Computed values

Compound	Space group	System	Theory	Remark	Result	experimental value
Au₂BaGeTe₄	I222, No. 23	-	DFT-HSE06	-	polycrystalline transverse sound velocity 1.133 km s⁻¹; θ_D from the mean sound velocity 116.3 K	-
In₂Ni₉Sb	P3̄m1, No. 164	-	DFT (LDA)	-	calculated band gap 0.00 eV	-
Cd₃Sb₂	P3̄m1, No. 164	-	DFT-HSE06	doubtful: it includes the strain energy of another functional's geometry	formation enthalpy -0.04 eV atom⁻¹	Cd3Sb2 (phase not stated): formation enthalpy = -4 kcal/mol, or -0.0347 eV/atom
α-Ga2O3	R-3c	-1.2% biaxial strain in the (10-10) plane	DFT-r2SCAN	-	lowest q = 0 optical phonon frequency ν_opt (minus sign if imaginary) 162.2 cm⁻¹; mean high-frequency relative permittivity 3.974; static refractive index n(0) averaged over directions 1.994	Ga2O3 (R-3c): refractive index = 2.01 (film, 269 nm, at 633 nm, spectroscopic ellipsometry); unstrained Ga2O3 (α, corundum, R-3c): electronic permittivity = 3.69